Calculated properties

| Compound | Space group | System | Functional | Result | observed |
|---|---|---|---|---|---|
| cubic VSrO3 | Pm-3m | +0.5% biaxial strain in the (111) plane | GGA-PBEsol | V/N 11.1 A^3/atom | unstrained VSrO3 (Pm-3m): volume 11.33 Å³/atom (diffraction) |
| ZrCd3 | I4/mmm | on the lattice of ZrAl3 | r²SCAN | avg. NN distance rNN 2.827 Å; average Cd-site bond length (12 nearest neighbors) 2.901 Å | - |